Computed values

Task: estimate the M11 result for In5GaSe4S2 (space group P3m1).
Answer: calculated largest spacing between adjacent energy levels near the Fermi level 5.405 eV and calculated E_gap (HOMO-LUMO) 5.405 eV

Task: estimate the TASK result for β-magnesium molybdate (space group C2/m).
Answer: calculated largest spacing between adjacent energy levels near the Fermi level 4.729 eV and calculated E_gap (HOMO-LUMO) 4.729 eV
In the lab, it shows a band gap of 4.97 eV (single crystal, optical absorption edge).

Q: What does vdW-DF3-opt2 give for a neutral native lead interstitial (Pb_i) in Pb6SSe3Te2 (space group C2/m) (36-atom supercell) (remark: doubtful)?
A: The calculated largest spacing between adjacent energy levels near the Fermi level is 0.245 eV.

Task: estimate the HSE06 hybrid DFT result for substitutional zinc on the carbon site (Zn_C) in CuCNS (space group P63mc) (1/8 substitution).
Answer: calculated largest spacing between adjacent energy levels near the Fermi level 1.550 eV, calculated E_gap (HOMO-LUMO) 1.331 eV, total spin magnetic moment of the cell 2 Bohr magnetons and maximum site-projected spin moment 1.177 Bohr magnetons
As measured, undoped CuCNS (P63mc) has a band gap of 3.6 eV.

Q: What does LAK give for a neutral lithium antisite on the selenium site (Li_Se) (3-fold site) in Cs2Li2ThSe4 (space group C2/m) (27-atom supercell)?
A: The calculated largest spacing between adjacent energy levels near the Fermi level is 1.194 eV and the calculated E_gap (HOMO-LUMO) is 0.797 eV.

Task: estimate the r2SCAN meta-GGA result for a neutral sodium antisite on the sulfur site (Na_S) in sodium sulfite (Na2SO3) (space group P-3) (36-atom supercell).
Answer: calculated largest spacing between adjacent energy levels near the Fermi level 3.365 eV and calculated E_gap (HOMO-LUMO) 1.392 eV

Task: estimate the DD-r2SCANH result for Cd6Zn2SSe7 (space group P3m1).
Answer: calculated largest spacing between adjacent energy levels near the Fermi level 2.021 eV and calculated E_gap (HOMO-LUMO) 2.021 eV

Task: estimate the HSE06 hybrid DFT result for P substituting for As in Cs2Al2As2O9 (space group P-1) (1 in 8).
Answer: calculated largest spacing between adjacent energy levels near the Fermi level 5.905 eV and calculated E_gap (HOMO-LUMO) 5.905 eV

Task: estimate the HSE06 hybrid DFT result for Pb3SnS4 (space group Pm).
Answer: calculated largest spacing between adjacent energy levels near the Fermi level 0.520 eV and calculated E_gap (HOMO-LUMO) 0.520 eV

Q: What does HSE06+D3(BJ) give for t-selenium?
A: The calculated largest spacing between adjacent energy levels near the Fermi level is 1.628 eV and the calculated E_gap (HOMO-LUMO) is 1.628 eV.
Measurements on it find a band gap of 1.86 eV.

Task: estimate the TASK result for a neutral selenium-site vacancy (V_Se) in Zn3SSeTe (space group Imm2) (30-atom supercell).
Answer: calculated largest spacing between adjacent energy levels near the Fermi level 2.406 eV and calculated E_gap (HOMO-LUMO) 2.406 eV

Q: What does HSE06 hybrid DFT give for substitutional cadmium on the silicon site (Cd_Si) in pyrite-type SiN2 (25% Cd-doped) (remark: doubtful: the cells may be in different spin or electronic states, so their differences needn't come from the stated change)?
A: The calculated largest spacing between adjacent energy levels near the Fermi level is 4.090 eV and the calculated E_gap (HOMO-LUMO) is 0.000 eV.